crystal, symmetry, case, functional, remark, result, observed
cubic Ag1 Ni2 Sn1, "Fm-3m, #225", -, DFT-LDA, -, C44 86.46 GPa; isotropic Poisson ratio (VRH) 0.401, -
orthorhombic Mo1 O6 W1, "Cmmm, #65", -, r²SCAN, -, electron effective mass 0.26 m₀, -
rhombohedral Te3 V2, "R-3, #148", +2% biaxial strain in the (0001) plane, GGA-PBE, -, density of states within about 0.2 eV of the Fermi energy 0.988 states/eV per atom; spin polarisation near the Fermi level 92.85 %; largest atomic spin magnetic moment 2.070 μB; E(ε) − E(0) 4.762 meV per atom; avg. in-plane stress (+ = tension) 1.556 GPa, -
cubic O6 Pb2 Ti1 Zr1, "Fm-3m, #225", -, GGA-PBE, -, computed bandgap 2.37 eV, -
orthorhombic MgSiN2, Pna21, "+2% uniaxial strain along [100], other dimensions held", GGA-PBE, -, electron effective mass 0.34 m₀, -
rhombohedral Hf3 N4 Ta1, "R-3m, #166", at 1.5 GPa, GGA-PBEsol, -, cell volume per atom 11.1 Å³/atom, -
cubic Mg1 Te1, "Fm-3m, #225", "+1.5% biaxial strain in the (001) plane, other dimensions held", GW (G0W0@PBE), -, computed bandgap 1.11 eV, unstrained Mg1 Te1 (phase not stated): band gap 3.5 eV (approximate value)
cubic Ni1 Pd1, "Pm-3m, #221", -, r²SCAN, -, density of states within about 0.2 eV of the Fermi energy 0.925 states/eV per atom; Fermi-surface average of vF 4.080 10⁵ m/s; spin polarisation near the Fermi level -73.44 %; largest atomic spin magnetic moment 0.944 μB, -
monoclinic Ge1 Se1 Sn1 Te1, "Pm, #6", -, rev-vdW-DF2, -, cell volume per atom 27.9 Å³/atom, -
orthorhombic Ga1 N3 Sc2, "Immm, #71", -, GGA-PBE, without LO-TO splitting, highest optical phonon frequency at Γ 578 1/cm, -
ScInN2, R-3m, +3% uniaxial strain along [1-100], r²SCAN, doubtful: it includes the strain energy of another functional's geometry, E(ε) − E(0) 16.04 meV per atom, -
cubic Al5 Co12 Re12, "I-43m, #217", -, GGA-PBE, -, a-axis length 9.214 Å, -
B4 ZnO, -, -, MACE-MPA-0+D3(BJ) (machine-learned potential), -, elastic Debye temperature θD 386.7 K, Debye temperature 416 K
Pd7Ga3, C2/m, -, PET-OMAD-S (machine-learned potential), -, cell volume per atom 14.4 Å³/atom, -
tetragonal Cu1 O4 Sn1 Sr1, "I4mm, #107", -, PBE+D3(BJ), doubtful, density of states within about 0.2 eV of the Fermi energy 0.140 states/eV per atom, -
orthorhombic Al1 As1 Ga1 N1, "Pmm2, #25", -3% uniaxial strain along [001], GGA-PBE, -, computed bandgap 0.00 eV, -
orthorhombic Ga1 In1 N1 Sb1, "Pmm2, #25", -, MACE-MPA-0 (machine-learned potential), doubtful: it relaxed to a cell whose proportions differ from the given one's by over 8%; without LO-TO splitting, highest optical phonon frequency at Γ 441 1/cm, -
B1 PbS, -, -, DFT-LDA, -, cell volume per atom 25.2 Å³/atom, "volume 25.91 Å³/atom (150 K, diffraction)"
hexagonal Cl1 Li1 N1 Nb1, "P-6m2, #187", at 6 GPa, GGA-PBEsol, -, density of states within about 0.2 eV of the Fermi energy 0.509 states/eV per atom, -
rhombohedral Al1 In2 N5 Y2, "R-3m, #166", -, MACE-MPA-0+D3(BJ) (machine-learned potential), -, lowest optical-branch frequency at the BZ center (negative for an imaginary mode) 71.27 1/cm, -
tetragonal Sb1 Se1 Th1, "P4/nmm, #129", on the lattice of ThSbTe, r²SCAN, -, "C33 93.44 GPa; C44 27.50 GPa; isotropic Poisson ratio (VRH) 0.272; speed of sound (longitudinal, polycrystalline) 3.231 km/s; speed of sound (shear waves, polycrystal) 1.809 km/s; elastic Debye temperature θD 192.3 K", -
scheelite-type NaO4I, -, +3% biaxial strain in the (001) plane, DFT-LDA, -, electron effective mass 0.53 m₀, -
SrAlSiH, P3m1, -, HSEsol, -, computed Eg^dir 1.700 eV, -
rhombohedral Ga1 In1 O3, "R3c, #161", "+4.5% uniaxial strain along [0001], other dimensions held", MACE-MPA-0 (machine-learned potential), -, E(ε) − E(0) 15.62 meV per atom; uniaxial normal stress (compression negative) 9.342 GPa, -
rhombohedral Hf1 O4 Zr1, "R-3m, #166", at 6 GPa, RPBE, -, computed bandgap 3.58 eV, -
rock-salt AgCl, -, at 4 GPa, r²SCAN, -, hole effective mass (harmonic mean over directions) 0.651 m₀; Tm 778.9 K, AgCl (Fm-3m) at ambient pressure: melting point 455 °C (approximate)
cubic O8 V1 Zr3, "Pm-3m, #221", -, r²SCAN, -, density of states within about 0.4 eV of the Fermi energy 0.220 states/eV per atom; spin polarisation near the Fermi level 97.08 %; largest atomic spin magnetic moment 0.989 μB, -
CrSi2, P6422, -1.5% biaxial strain in the (0001) plane, GGA-PBEsol, without LO-TO splitting, highest optical phonon frequency at Γ 494 1/cm, "unstrained CrSi2 (P6422): highest zone-centre phonon 456 cm⁻¹ (single crystal, 295 K, circularly polarised Raman)"
monoclinic Ge1 Pt4 Si3, "P21/m, #11", at 10 GPa, GGA-PBE, -, density 13.46 g cm⁻³; average nearest-neighbor distance 2.438 Å; mean Pt-site bond distance (CN = 13) 2.864 Å, -
orthorhombic Mo1 Se8 W3, "Pmm2, #25", "+3% uniaxial strain along [010], other dimensions held", GFN1-xTB (tight binding), -, E(ε) − E(0) 3.399 meV per atom; uniaxial normal stress (compression negative) 1.725 GPa, -
cubic Ga2 Li1 Pd1, "Fm-3m, #225", -, LAK, -, cell volume per atom 15.0 Å³/atom, volume 13.87 Å³/atom (diffraction)
trigonal Br1 N1 Ni2, "P3m1, #156", at 5 GPa, GGA-PBEsol, -, a-axis length 3.200 Å; c-axis lattice parameter 5.968 Å; density 6.628 g cm⁻³; average nearest-neighbor distance 1.946 Å; minimum first-shell coordination distance d_min of N 1.734 Å; longest N bond length in the first coordination shell 1.853 Å, -